Computed values

At the PET-OMat-S+D3(BJ) (machine-learned potential) level, FeNb2S6 (space group Cm) shows a volume of 17.4 Å³/atom.
At the LDA level, A7 P (space group #166) (-2% biaxial strain in the (0001) plane) shows a density of states within about 0.2 eV of the Fermi level of 0.205 states/eV per atom and a mean Fermi velocity of 6.953 10⁵ m/s.
According to r2SCAN, Hf2ZrSiC4 (space group P3m1) (P3m1 order with 30% unlike pairs) has an energy of formation of -0.34 eV/atom.
In experiments on Al2ZnO4 (Fd-3m), the highest zone-centre phonon is 758 cm⁻¹ (single crystal, Raman). At the SevenNet-l3i5+D3(BJ) (machine-learned potential) level, Al2ZnO4 (space group #63) (remark: without LO-TO splitting) shows a top optical phonon of 755 cm-1.
According to r2SCAN, Ag3PrSb2 (space group #164) has a volume of 23.7 Å³/atom.
At the MS2 level, ZnSnGe2O6 (space group #146) (remark: doubtful: it includes the strain energy of another functional's geometry) shows an energy of formation of -1.64 eV/atom.
At the PET-OMat-S (machine-learned potential) level, Al8CoTa2Ti (space group #25) shows a shear modulus (Hill average) of 71.41 GPa, a Young's modulus (Hill average) of 179.4 GPa, a Poisson's ratio (Hill average) of 0.256, a longitudinal speed of sound in a polycrystal of 5.945 km/s, a transverse speed of sound in a polycrystal of 3.406 km/s and an elastic Debye temperature of 452.9 K.
According to HSE06, Ba2SrAl2SnS9 (space group P-3m1) has a density of states within about 0.4 eV of the Fermi level of 0.422 states/eV per atom.
According to MACE-MPA-0 (machine-learned potential), MoCsBr6 (space group #166) has a shear modulus (Hill average) of 2.06 GPa, a Young's modulus (Hill average) of 5.72 GPa, an elastic constant C11 of 9.22 GPa, an elastic constant C12 of 7.38 GPa, an elastic constant C13 of 5.92 GPa and an elastic constant C33 of 21.58 GPa.
At the r2SCAN level, Ge3Si2C (space group #156) (at 2 GPa) shows a lattice constant a of 3.665 Å, a lattice constant c of 18.39 Å, a density of 4.440 g/cm³, a mean distance to the nearest neighbour of 2.176 Å, a shortest distance from Si to its first shell of neighbours of 1.913 Å and a longest distance from Si to its first shell of neighbours of 2.398 Å.
According to MS-PBEl, Mn2TaS6 (space group #12) (spins ferromagnetic) has a density of states within about 0.4 eV of the Fermi level of 0.329 states/eV per atom, a spin polarisation near the Fermi level of -64.15 % and a largest spin moment on one atom of 2.721 μB.
At the PBE0 level, B5AlN4P2 (space group #146) (-1% biaxial strain in the (0001) plane) shows a computed smallest direct gap of 4.299 eV.
At the HSEsol level, Fe2MnSiGe (space group #25) shows a density of states within about 0.4 eV of the Fermi level of 0.359 states/eV per atom, a spin polarisation near the Fermi level of -28.37 % and a largest spin moment on one atom of 3.855 μB.
According to vdW-DF-C09, Ag2Ni4Mg5Li7 (space group #8) (+1% biaxial strain in the (001) plane) has a density of states within about 0.4 eV of the Fermi level of 0.424 states/eV per atom.
According to r2SCAN, rammelsbergite (NiAs2) (+0.75% biaxial strain in the (001) plane) has a density of states within about 0.2 eV of the Fermi level of 0.381 states/eV per atom, an energy relative to the unstrained cell of 1.017 meV/atom and a mean in-plane stress, positive in tension of 1.400 GPa.
According to SevenNet-l3i5 (machine-learned potential), AgC2N3 (space group #62) (-1.5% biaxial strain in the (001) plane) (remark: doubtful: it relaxed to a cell whose proportions differ from the given one's by over 8%) has an energy relative to the unstrained cell of 0.393 meV/atom and a mean in-plane stress, positive in tension of -0.223 GPa.